DFT results

B2 AuZn [Pm-3m]
functional: DFT-PBEsol
volume: 15.3 Å³/atom
observed: volume = 15.48 Å³/atom (diffraction)

SnMoSe4 [P21/m]
functional: PBE+D3(BJ)
volume: 22.5 Å³/atom